crystal & symmetry & case & functional & remark & result & measured \\
\hline
AlPdLi2 & F-43m & - & PET-MAD-S 1.6 (machine-learned potential) & - & volume 14 Å³ per atom & volume 13.72 Å³/atom (diffraction) \\
TaNbW2Se8 & P-6m2 & - & MACE-MPA-0 (machine-learned potential) & doubtful: it includes the strain energy of another functional's geometry & energy of formation -0.7 eV per atom & - \\
SrCa & Pm-3m & - & DFT (PBE) & doubtful: it includes the strain energy of another functional's geometry & energy of formation 0.0 eV per atom & - \\
GaAlO3 & R-3c & - & r2SCAN meta-GGA & doubtful: it includes the strain energy of another functional's geometry & energy of formation -2.6 eV per atom & - \\
MgGeO3 & Cm & +4.5% shear strain between [010] and [100] & HSE06 hybrid DFT & - & computed band gap 1.6 eV & unstrained MgGeO3 (Pbca): optical gap 5.68 eV (polycrystal, 295 K, diffuse reflectance) \\
Al2CuNi & P4/mmm & - & DFT (PBEsol) & without LO-TO splitting & top optical phonon 350 cm⁻¹ & - \\
Zn4Mn3Cr & P4/mmm & - & DFT (PBEsol) & not the ground state & energy of formation 0.2 eV per atom & - \\
ReMoS4 & Pmma & ε = +3% along [010], all other strain components zero & PBE+D3(BJ) & - & density of states within about 0.4 eV of the Fermi level 0.461 states/eV per atom; energy relative to the unstrained cell 6.295 meV/atom; uniaxial stress, positive in tension 3.522 GPa & - \\
Pb2SbNbTe6 & P-3m1 & - & DFT (PBEsol) & - & volume 33 Å³ per atom & - \\
WMo2N3 & P63/mmc & at 2.5 GPa & r2SCAN meta-GGA & - & change in volume -0.654 % & - \\
RuTiO4 & P21/c & - & TPSS & - & computed band gap 0.0 eV & - \\
ZrNb2TaN4 & R3m & - & DFT (PBE) & - & density of states within about 0.2 eV of the Fermi level 0.425 states/eV per atom & - \\